Calculated properties

Cs2Rb6Te3Se (Fmm2) by PBEsol => static dielectric constant 6.3
K2MoOF5 (I4mm) by r²SCAN (remark: doubtful: two programs disagree under PBEsol) => volume 16.4 Å³ per atom
Y₂ZnAl₃ (P3m1) by r²SCAN => formation energy -0.55 eV per atom
Hg₄At₃Br₅ (Cm) by optB88-vdW (remark: doubtful: it includes the strain energy of another functional's geometry) => energy of mixing from HgAt2 and HgBr2 in the Cmc21 structure 5.885 meV/atom
SrYAgSe₃ (Cmcm) by r²SCAN => computed band gap 1.78 eV
Ga₃AlBP₅ (R3m), uniaxially strained by -1.5% along [112̄0] by r²SCAN => volume 18.5 Å³ per atom
Zr3W (Immm), on the lattice of Ta3W by vdW-DF-C09 => density of states within about 0.2 eV of the Fermi level 1.219 states/eV per atom, mean Fermi velocity 4.133 10⁵ m/s
Sn4HgPbS2Te4 (Cm) by PET-OMat-S (machine-learned potential) => lowest optical phonon at the zone centre (negative if imaginary) 25.74 cm⁻¹
alpha-platinum dioxide (P6₃mc), -2% equibiaxial strain in (0001) by LDA => energy relative to the unstrained cell 13.37 meV/atom, mean in-plane stress, positive in tension -9.708 GPa
TaRuCu₄ (F4̄3m) by r²SCAN => computed band gap 0.00 eV
Al₈CoPtNi₂ (C2/m) by r²SCAN => volume 13.6 Å³ per atom
LuScB₂O₆ (R3̄) by CAM-B3LYP => computed smallest direct gap 9.959 eV
Nb₂IrCo₃ (R3̄m), at the lattice parameters of Zr₂IrCo₃ by r²SCAN (remark: doubtful: the cells may be in different spin or electronic states, so their differences needn't come from the stated change; without LO-TO splitting) => highest zone-center phonon frequency 324 cm⁻¹
CoSn (P2₁/m), at the lattice parameters of AuSn by r²SCAN => density of states within about 0.2 eV of the Fermi level 0.632 states/eV per atom, mean Fermi velocity 4.712 10⁵ m/s, spin polarisation near the Fermi level -34.94 %, largest spin moment on one atom 1.903 μB
silver thiophosphate (P4̄3m) by SOGGA11 => computed smallest direct gap 1.554 eV [experiment: Ag3PS4 (Pmn21): band gap 2.43 eV (powder, diffuse reflectance)]
L21 NbRu₂Ga by PET-MAD-S 1.6 (machine-learned potential) => formation energy -0.59 eV per atom
HfCo₃B (Pm3̄m) by MACE-MPA-0 (machine-learned potential) => formation energy -0.43 eV per atom
HfTi₂N₂ (Immm) by r²SCAN => resistivity at 300 K 22.4 μΩ cm
SrPtO₃ (Cmcm) by MVS (remark: doubtful) => hole mass (harmonic mean over directions) 1.967 m_e
Fe₂NiGa (F4̄3m) by HSEsol => density of states within about 0.2 eV of the Fermi level 0.501 states/eV per atom, spin polarisation near the Fermi level -48.61 %, largest spin moment on one atom 3.114 μB
RuW₂N₃ (Cm) by PBEsol => lowest optical phonon at the zone centre (negative if imaginary) 100.8 cm⁻¹, electron-phonon coupling constant λ 0.476, electrons' mean free path at 300 K 4.555 nm
Mg₂Bi₃As (C2) by r²SCAN => formation energy -0.18 eV per atom
LuHfNO₂ (I2₁2₁2₁) by r²SCAN => mean electron effective mass 0.51 electron masses
Tl₇InS₄ (P3m1) by PBEsol (remark: doubtful: it relaxed to a cell whose proportions differ from the given one's by over 8%) => transverse speed of sound in a polycrystal 1.011 km/s, elastic Debye temperature 110.7 K
Ti₆PtSn (Pm3̄) by LDA+SOC => computed band gap 0.00 eV
PtLi₂Cu₄ (I4/mmm), at the lattice parameters of PtAu₂Cu₄ by r²SCAN+SOC => density of states within about 0.2 eV of the Fermi level 0.318 states/eV per atom
ordered Mg₀.₂Cd₀.₂Hg₀.₆S (R3m) by BEEF-vdW (remark: doubtful: the gap is so narrow that the bands may be inverted) => hole mass (harmonic mean over directions) 0.139 m_e
ordered ZrSSe₀.₅Te₀.₅ (P3m1), +1.5% equibiaxial strain in (0001) by rVV10 => density of states within about 0.2 eV of the Fermi level 0.286 states/eV per atom, energy relative to the unstrained cell 3.690 meV/atom, mean in-plane stress, positive in tension 1.486 GPa
CsCuC₂ (P4/mmm) by B3LYP+SOC => lowest optical phonon at the zone centre (negative if imaginary) 31.60 cm⁻¹
Hf₂ZrTeS₄Se (Cm) by r²SCAN+D3(BJ) => formation energy -1.68 eV per atom
ordered Mg₀.₇₅Hg₀.₂₅Se (P4̄3m) by LDA (remark: without LO-TO splitting) => highest zone-center phonon frequency 302 cm⁻¹
cesium niobate (R3m) by HSE06 => computed smallest direct gap 5.256 eV